Simulation summary

PET-MAD-S 1.6+D3(BJ) (machine-learned potential) gives HgPbS2 [R3m] (pressurized to 6 GPa) a volume of 21.7 Å³ per atom.
DFT (r2SCAN) predicts that β-quartz GeO2 [P6222] has a mean electron mass of 0.40 electron masses.
DFT (PBEsol) gives 2H-gallium(III) antimonide (-1.5% uniaxial strain parallel to [11-20]) a lowest optical phonon at the zone centre (negative if imaginary) of 36.23 cm⁻¹.
DFT (PBE) predicts that TiSiC2 [R3m] (+1% uniaxial strain along [0001]) (remark: without LO-TO splitting) has a top optical phonon of 727 cm⁻¹.
DFT (PBEsol) predicts that Au4InAgSn6 [P3m1] has a density of states within about 0.4 eV of the Fermi level of 0.426 states/eV per atom.
DFT-LDA predicts that ordered AlP0.25As0.5Sb0.25 [Pm] (+0.8% uniaxial strain parallel to [001]) (remark: doubtful) has a mean electron mass of 0.25 electron masses.
DFT (PBEsol) gives ordered In0.5Ga0.5P0.5As0.5 [R3m] (+1.5% [0001] uniaxial strain, lateral dimensions fixed) a lowest optical phonon at the zone centre (negative if imaginary) of 56.56 cm⁻¹.
DFT-LDA predicts that PdPtSi [F-43m] (-1.5% uniaxial strain parallel to [001]) has a density of states within about 0.2 eV of the Fermi level of 0.410 states/eV per atom, a mean Fermi velocity of 6.923 10⁵ m/s, an energy relative to the unstrained cell of -0.359 meV/atom and a uniaxial stress, positive in tension of -0.697 GPa.
TPSS predicts that RuCo6Ni [Pm] (remark: doubtful: it includes the strain energy of another functional's geometry) has an energy of formation of 0.09 eV per atom.
WC gives ordered Sn0.5Ge0.5AlO3 [R3] (-1.2% (0001) biaxial strain) (remark: doubtful: it includes the strain energy of another functional's geometry) an energy relative to the unstrained cell of 5.348 meV/atom.
DFT-LDA gives ScGa2Al2N5 [R3m] (at 2.5 GPa) a mean electron mass of 1.46 electron masses.
PET-OMat-S (machine-learned potential) predicts that AuCu3-type In3Y has a shear modulus (Hill average) of 17.97 GPa, a Young's modulus (Hill average) of 48.16 GPa, an elastic constant C11 of 67.78 GPa, an elastic constant C12 of 41.23 GPa, an elastic constant C44 of 22.02 GPa and a Poisson's ratio (Hill average) of 0.340.
PET-OMAD-S (machine-learned potential) predicts that Ti2NbTa2C5 [Imm2] (remark: without LO-TO splitting) has a top optical phonon of 658 cm⁻¹.
DFT (PBE) predicts that a sheet of Bi2SeTe2 has an ionization potential of 5.50 eV.
vdW-DF-cx predicts that B82 InNi2 (remark: doubtful: the average over energy may be far from the value at the Fermi level itself, and can even change the other way) has a density of states within about 0.2 eV of the Fermi level of 0.696 states/eV per atom.
DFT (PBE) gives zirconium(IV) silicate (ZrSiO4) [P-42_1m] a volume of 10.4 Å³ per atom. As measured, ZrSiO4 (I41/amd) has a volume of 10.99 Å³/atom (diffraction).
DFT (PBEsol) predicts that VAlSi2S2 [P4mm] (remark: doubtful: it includes the strain energy of another functional's geometry) has an energy of formation of -0.45 eV per atom.
WC predicts that lutetium scandium oxide (LuScO3) [R3m] has a hole mass (harmonic mean over directions) of 0.896 m_e.
r2SCAN0 predicts that CaMg2Bi2 [P-3m1] (-0.5% uniaxial strain along [1-100]) has a theoretical smallest direct gap of 2.113 eV.
DFT (r2SCAN) predicts that zinc-blende CdS [F-43m] (+3% uniaxial strain along [001]) has an energy relative to the unstrained cell of 1.880 meV/atom and a uniaxial stress, positive in tension of 0.875 GPa.
AM05 gives magnesium silicon nitride (MgSiN2) [R3m] (remark: without LO-TO splitting) a top optical phonon of 1045 cm⁻¹. Measurements on MgSiN2 (wurtzite-derived orthorhombic, Pna21) find a highest zone-centre phonon of 1026 cm⁻¹ (powder, Raman).
RPBE predicts that ordered Ge0.5Sn1.5C3 [Cm] (remark: doubtful: it includes the strain energy of another functional's geometry) has an energy of formation of 0.82 eV per atom.
DFT (r2SCAN) predicts that FePtMnNi [Pmmm] has a net moment of 2.03 μB per atom.
r2SCAN+D3(BJ)-ATM predicts that Bi2LaLi3 [P-3m1] (+1% (0001) biaxial strain) (remark: without LO-TO splitting) has a top optical phonon of 346 cm⁻¹.
DFT (PBEsol) gives FeTeSe [Pmn2_1] (+0.75% uniaxial strain parallel to [010]) a longest distance from Fe to its first shell of neighbours of 2.482 Å and a mean transverse strain of -0.178 %.
DFT (PBEsol) predicts that Ta3NaO8 [Pmmn] (+2.4% uniaxial strain parallel to [010]) has a mean electron mass of 1.02 electron masses.
DFT (PBE) predicts that TiSi3O8 [P3] (remark: doubtful) has a mean electron mass of 4.41 electron masses.
PET-OMat-S (machine-learned potential) predicts that PbGeBr4 [C2/m] has a volume of 31.4 Å³ per atom.
DFT (r2SCAN) predicts that Nb3AsP2 [Cm] (Cm order with 25% unlike pairs) has a density of states within about 0.4 eV of the Fermi level of 0.230 states/eV per atom.
DFT (PBE) gives CuFe2CrTi4 [R3m] a density of states within about 0.2 eV of the Fermi level of 0.832 states/eV per atom.
DFT (r2SCAN) predicts that Co2Ta [Fd-3m] has a density of states within about 0.2 eV of the Fermi level of 0.866 states/eV per atom, a spin polarisation near the Fermi level of 11.76 % and a largest spin moment on one atom of 1.422 μB.
PET-OMat-S (machine-learned potential) predicts that RuGe [P6_3/mmc] (initially wurtzite) has an energy of formation of 0.26 eV per atom.